Simulation summary

r2SCAN meta-GGA predicts that the calcium cobalt germanide CaCo2Ge2 in I4/mmm, #139 has a density of states within about 0.2 eV of the Fermi level of 0.363 states/eV per atom.
optB88-vdW gives Ba3RhSbO7 in I4mm, #107 (remark: doubtful) a density of states within about 0.4 eV of the Fermi level of 0.302 states/eV per atom.
DFT (PBEsol) predicts that the scandium manganese antimonide ScMn2Sb2 in P-3m1, #164 ((0001) biaxial strain, ε = +2.4%) has a volume of 21.6 Å³/atom.
DFT-LDA predicts that zinc-blende AlP (under uniaxial strain of -3% in the [110] direction) (remark: without LO-TO splitting) has a highest zone-center phonon frequency of 455 cm-1. In experiments on unstrained AlP (zincblende, F-43m), the zone-centre TO phonon is 439.4 cm⁻¹ (single crystal).
HSE06@PBE predicts that AlB2N3 in Cm, #8 has a calculated smallest direct gap of 4.631 eV.
DFT-LDA gives the Au-Zr compound AuZr2 in I4/mmm, #139 a volume of 20.1 Å³/atom. Experiment gives it a volume of 20.52 Å³/atom (diffraction).
PBE+D3(BJ) predicts that MoTiS2Se2 in P3m1, #156 has a volume of 19.0 Å³/atom.
DFT (PBEsol) gives rock-salt ZnTe in Fm-3m a density of states within about 0.2 eV of the Fermi level of 0.490 states/eV per atom, a mean Fermi velocity of 6.712 10⁵ m/s, a shear modulus (Hill average) of 22.49 GPa, a Young's modulus (Hill average) of 60.43 GPa, an elastic constant C11 of 109.2 GPa and an elastic constant C12 of 41.84 GPa. As measured, ZnTe (F-43m) has a shear modulus of 23.5 GPa and a Young's modulus of 61.1 GPa.
WC gives the Au-Ni-Bi compound AuNiBi2 in P-3m1, #164 a calculated band gap of 0.00 eV.
PET-OMat-S (machine-learned potential) predicts that an ultrathin sheet of C has a mean in-plane Young's modulus of the sheet of 333.0 N/m.
r2SCAN meta-GGA gives ordered Ta0.2Nb0.8C in R-3m, #166 a calculated band gap of 0.00 eV.
DFT (PBE) predicts that InAlB2N4 in Pm has a density of 4.345 g/cm³, a mean distance to the nearest neighbour of 1.623 Å, a lattice constant a of 5.028 Å, a lattice constant b of 2.764 Å, a lattice constant c of 6.185 Å and a β of the conventional cell of 102.6 °.
MACE-MPA-0 (machine-learned potential) predicts that the tantalum tungsten nitride TaWN2 in Pmm2, #25 ((010) biaxial strain, ε = -0.5%) (remark: without LO-TO splitting) has a highest zone-center phonon frequency of 534 cm-1.
r2SCAN meta-GGA predicts that the cadmium aluminum oxide CdAl4O7 in C2/c, #15 (under uniaxial strain of -1.2% in the [100] direction) has an energy relative to the unstrained cell of 0.834 meV/atom and a uniaxial stress, positive in tension of -1.707 GPa.
DFT (PBEsol) gives Zn2VAsO7 in C2/m (C2/m order with 100% unlike pairs) a highest zone-centre vibration of the computed cell of 909.8 cm⁻¹ and an energy relative to the Cm order of -3.462 meV/atom.
RPBE predicts that tetragonal CaTiO3 in I4/mcm (+2% biaxial strain in the (001) plane) has a volume of 12.1 Å³/atom. When unstrained CaTiO3 (I4/mcm) is measured, the volume is 11.76 Å³/atom (298 K, diffraction).
DFT (PBEsol) predicts that the Fe-Sn compound Fe13Sn3 in Pm-3m, #221 (external pressure of 5 GPa) has a net magnetic moment of 1.72 μB/atom.
DFT (PBE) gives NbW3S4Se4 in Pm, #6 (under uniaxial strain of +1.5% in the [010] direction) a density of states within about 0.4 eV of the Fermi level of 0.239 states/eV per atom.
r2SCAN meta-GGA gives Sr3HfTi2O9 in P4/mmm a calculated band gap of 2.24 eV.
MACE-MPA-0 (machine-learned potential) predicts that Nb2SC MAX phase in P63/mmc, #194 has a volume of 13.9 Å³/atom.
rev-vdW-DF2 predicts that the tantalum molybdenum rhenium sulfide TaMo2ReS8 in Pmm2, #25 has a hole mass (harmonic mean over directions) of 0.782 m_e.
MACE-MPA-0 (machine-learned potential) gives Mg3SSeTe in Imm2, #44 a volume of 28.1 Å³/atom.
DFT-LDA predicts that an ultrathin sheet of TiSnS2Se2 (both in-plane lattice constants changed by -0.5%) has a density of states within about 0.2 eV of the Fermi level of 0.157 states/eV per atom, an energy relative to the unstrained cell of 0.623 meV/atom and a mean in-plane stress, positive in tension of -0.450 N/m.
PET-OMat-S (machine-learned potential) predicts that In2Al2PAs3 in Pm, #6 has a volume of 25.5 Å³/atom.